Calculated properties

With DFT (r2SCAN), we obtain for layered perovskite O4RuSr2 a V/N of 13.6 Å^3/atom. In experiments on it, the volume is 13.64 Å³/atom (diffraction).

With BEEF-vdW, we obtain for Nb3Se8Ta (P-3m1, no. 164) a V/N of 23.3 Å^3/atom.

With DFT (r2SCAN), we obtain for Cd2Ni3Pd4PtSc4Zn2 (Fmm2, no. 42) a V/N of 15.7 Å^3/atom.

Calculations on MnFeCo3NiPd2 (C2/m) with MACE-MPA-0 (machine-learned potential) yield a V/N of 12.6 Å^3/atom.

With PET-OMat-S+D3(BJ) (machine-learned potential), we obtain for AlAs2B2P (Imm2, no. 44) a V/N of 15.6 Å^3/atom.

Calculations on BaGa4Pt2Rh (R-3m, no. 166) with DFT-PBEsol yield a V/N of 18.7 Å^3/atom.

With DFT-PBEsol, we obtain for GdNbO4 (P2/c, no. 13) a V/N of 12.4 Å^3/atom.

With DFT-PBEsol, we obtain for Ge3HfO8 (P2, no. 3) a V/N of 9.9 Å^3/atom.

With r²SCAN+rVV10, we obtain for NiPt2Ta (Pmmn, no. 59) a V/N of 14.3 Å^3/atom.

Calculations on As5Cu3La3Mg3P (P31m, no. 157) with hybrid DFT (HSE06) yield a V/N of 22.1 Å^3/atom.

With PET-OMat-S (machine-learned potential), we obtain for BPSe4 (I-4) a V/N of 24.2 Å^3/atom.

Calculations on BaCaPb (Pnma, no. 62) with DFT-PBEsol yield a V/N of 37.5 Å^3/atom.

With DFT (r2SCAN), we obtain for Hf2In3Ti4 (C2/m, no. 12) a V/N of 19.6 Å^3/atom.

With LAK, we obtain for Cd2SnPbP4 (I-4) a V/N of 27.6 Å^3/atom.

Calculations on Pb (I41/amd) with DFT (r2SCAN) yield a V/N of 32.2 Å^3/atom. As measured, Pb (Fm-3m) has a volume of 30.33 Å³/atom (diffraction).

With DFT (LDA), we obtain for BrSbTe (P3m1, no. 156) a V/N of 31.3 Å^3/atom.